First-principles data

When MoPt2 (space group Immm) is calculated with DFT-LDA, the mean atomic volume is 14.5 Å³/atom. When it is measured, the volume is 14.77 Å³/atom (diffraction). When Al2NP (space group R-3m, rhombohedral) is calculated with RPBE, the mean atomic volume is 12.3 Å³/atom. When cubic BaF2 (space group Fm-3m, cubic) is calculated with GGA-PBEsol, the mean atomic volume is 19.5 Å³/atom. In the lab, BaF2 (Fm-3m) shows a volume of 19.86 Å³/atom (diffraction). We ran GGA-PBE on zinc-blende CdTe (biaxially strained by +1.5% in the (001) plane) and found that its mean atomic volume is 36.7 Å³/atom. As measured, unstrained CdTe (F-43m) has a volume of 34.01 Å³/atom (diffraction).